Benchmark for Li4Sm3Ge4 (Immm)

Volume
- calculated, DFT (r2SCAN): 19.58 Å³/atom
- calculated, DFT-PBE: 19.77 Å³/atom
- expt.: 19.51 Å³/atom (200 K, diffraction)